DFT results

Crystal; Space group; System; Method; Remark; V/N [Å^3/atom]; expt.
MnP-type PdGe; -; -; PET-OMat-S (machine-learned potential); -; 16.6; volume 15.75 Å³/atom (diffraction)
GaInAl2Mn4; P4/mmm; superlattice with 2/2 periodicity; r2SCAN meta-GGA; doubtful; 15.0; -